Simulation summary

With PBEsol+D3(BJ), we obtain for C₃PbSi₂ (Imm2) (+2.4% [010] uniaxial strain, lateral dimensions fixed) a conduction-band effective mass of 0.27 m0.
With PET-OMat-S (machine-learned potential), we obtain for PdRb₂Te₂ (Immm) (+3% (001) biaxial strain) an E_strained − E_unstrained of 11.13 meV per atom and a direction-averaged in-plane stress σ_ip (positive for tension) of 1.561 GPa.
Calculations on SiSn (I2₁2₁2₁) with DFT-r2SCAN yield a polycrystalline shear modulus in the Voigt-Reuss-Hill approximation of 41.69 GPa, an isotropic Young's modulus in the Voigt–Reuss–Hill (VRH) scheme of 102.8 GPa, a VRH Poisson's ratio of 0.233, a Vickers hardness predicted by an empirical model of 6.295 GPa and a polycrystalline longitudinal sound velocity of 5.133 km s⁻¹.
With DFT-r2SCAN, we obtain for a sheet of Nb2W2S4Te3Se (remark: doubtful) an electron work function of 5.73 eV.
Calculations on BiLaMnO (P4/nmm) (at 4 GPa) with DFT-r2SCAN yield a magnetization M of 0.00 μB per atom.
Calculations on an ultrathin sheet of BiSbTe₃ with DFT-HSE06 yield an ionization energy of 5.55 eV.
With DFT (LDA), we obtain for Ge₂PbSi₅ (R3m) a volume of 21.9 Å³ per atom.
With MACE-MPA-0 (machine-learned potential), we obtain for vacancy-ordered double perovskite Rb2PtBr6 (Fm-3m) (on the lattice of Rb2SeBr6) a compression modulus of 12 GPa.
With DFT (LDA), we obtain for an ultrathin sheet of SSeSn₂ (in the Ge₂SeS lattice) a theoretical band gap of 0.93 eV.
Calculations on AlBPSb (P3m1) with optB86b-vdW yield a volume of 19.6 Å³ per atom.
Calculations on S₃Se₅Sn₄ (Cm) (-1.5% (010) biaxial strain) with DFT (LDA) yield an E_strained − E_unstrained of 3.079 meV per atom and a direction-averaged in-plane stress σ_ip (positive for tension) of -1.412 GPa.
Calculations on ThZn₂ (P6/mmm) with DFT-PBEsol (remark: without LO-TO splitting) yield a highest-frequency Γ mode without LO–TO splitting of 195 1/cm.
Calculations on Co₃Cu₃La₂ (Pmmm) with PET-OMat-S (machine-learned potential) yield a lowest optical-branch frequency at the BZ center (negative for an imaginary mode) of 23.98 1/cm.
With LAK, we obtain for N₃Ti₂W (I4/mmm) a theoretical band gap of 0.00 eV.
Calculations on TiTaGe2Si2 (C2) with DFT-PBEsol yield a density of states within about 0.2 eV of the Fermi energy of 0.283 states/eV per atom.
With DFT-PBE, we obtain for MnPtNi6 (P4/mmm) a magnetization M of 0.85 μB per atom.
Calculations on Ge₃Si (P3m1) with DFT-PBEsol yield a lattice constant a of 3.960 Å, a unit-cell parameter c of 19.59 Å, a calculated density of 4.606 g cm⁻³, a ⟨d_NN⟩ of 2.425 Å, a shortest Ge–neighbor distance in the first coordination shell of 2.418 Å and a longest center-to-vertex distance in the Ge coordination polyhedron of 2.472 Å.
Calculations on H₆LiPbTi (F4̄3m) with DFT-r2SCAN yield a density of states within about 0.2 eV of the Fermi energy of 0.384 states/eV per atom, a near-E_F spin polarization of 75.52 % and a highest spin moment of any atom of 0.526 μB.
With PBE+rVV10L, we obtain for RuTe₂ (Pa3̄) (remark: doubtful: the gap is so narrow that the bands may be crossed or inverted) a theoretical direct gap E_g,dir of 0.329 eV.
Calculations on Zn2SeTe (P3m1) (+2% biaxial strain in the (10-10) plane) with Stillinger-Weber (force field) yield an E_strained − E_unstrained of 7.617 meV per atom and a direction-averaged in-plane stress σ_ip (positive for tension) of 2.314 GPa.
With SevenNet-l3i5 (machine-learned potential), we obtain for tetragonal S₂Si a volume of 23.3 Å³ per atom. Experiment gives it a volume of 21.34 Å³/atom (diffraction).
Calculations on TiN (Fm-3m) (on the lattice of ZrN) with MACE-MPA-0 (machine-learned potential) yield a compression modulus of 93 GPa. As measured, unstrained TiN (rock-salt, Fm-3m) has a bulk modulus of 318 GPa.
Calculations on Co₃Ni₂Pd (P3m1) with DFT-r2SCAN yield a density of states within about 0.2 eV of the Fermi energy of 0.908 states/eV per atom, a near-E_F spin polarization of -67.67 % and a highest spin moment of any atom of 1.982 μB.
With PBE+D2, we obtain for InGa3Se4 (P3m1) a theoretical band gap of 0.54 eV.